Tersoff (force field) run on R8 germanium (space group R-3) (remark: doubtful: it relaxed to a cell whose proportions differ from the given one's by over 8%) finished: volume per atom = 20.7 A^3/atom [experiment: Ge (Fd-3m): volume = 22.63 Å³/atom (298 K, diffraction)]